Computed values

DFT (r2SCAN) run on RbLiZnSe2 in I-4m2, No. 119, arsenic incorporated on the selenium sublattice, 1 in 18 finished: net spin moment of the cell = 1 μB, largest spin moment on one atom = 0.411 μB
SCAN+rVV10 run on In3GaAl2AsP5 in Cm, No. 8 finished: mean electron mass = 0.14 m_e
DFT-PBEsol run on Rh3GeBi2 in Cmc21 finished: elastic Debye temperature = 238.4 K
DFT (r2SCAN) run on (11-20) CoPt2Ni3 surface in P3m1, No. 156, 7.9 Å film finished: surface energy = 2.09 J/m2
DFT-PBEsol run on Ba6NiCu in P-31c finished: lowest optical phonon at the zone centre (negative if imaginary) = 26.42 cm⁻¹
SevenNet-l3i5+D3(BJ) (machine-learned potential) run on copper(II) tantalate (CuTa2O6) in Imm2, No. 44 finished: energy of formation = -2.24 eV/atom
optPBE-vdW run on Y4RuPt3 in P4/mmm, No. 123 finished: density of states within about 0.2 eV of the Fermi level = 0.417 states/eV per atom
DFT (r2SCAN) run on (100) Mg3Si2 surface in P43212, No. 96, 10.4 Å film finished: density of states within about 0.2 eV of the Fermi level = 0.218 states/eV per atom
MACE-MPA-0 (machine-learned potential) run on Sn2Ge3S2Se3 in Cm, No. 8 finished: volume = 24.3 Å³/atom
DFT-PBEsol run on TiVB2 in Pm, No. 6 (remark: doubtful: it relaxed to a cell whose proportions differ from the given one's by over 8%) finished: density of states within about 0.4 eV of the Fermi level = 0.442 states/eV per atom, energy of mixing from VB and TiB in the Cmcm structure = 5.932 meV/atom
mBJ run on chalcopyrite CdGeAs2 in I-42d, Cr substituting for Ge, 1 in 8 finished: net spin moment of the cell = 2 μB, largest spin moment on one atom = 1.969 μB
DFT-PBEsol run on (100) BaBiS2F surface in P4/nmm, No. 129, 8.4 Å film finished: ionization energy = 5.08 eV
HSE12s run on chalcopyrite silver aluminum selenide finished: calculated widest gap near the Fermi level = 2.450 eV, calculated gap between filled and empty levels = 2.450 eV; vs measured: band gap = 2.7 eV (powder, diffuse reflectance)
r²SCAN+rVV10+SOC run on Cu3Au5In in Imm2 finished: volume = 15.7 Å³/atom
DFT (r2SCAN) run on Al3PAsSb in C2221, No. 20 (remark: doubtful) finished: mean electron mass = 0.31 m_e
mBEEF run on HfTiTa2Se8 in P-1, No. 2 finished: density of states within about 0.4 eV of the Fermi level = 0.419 states/eV per atom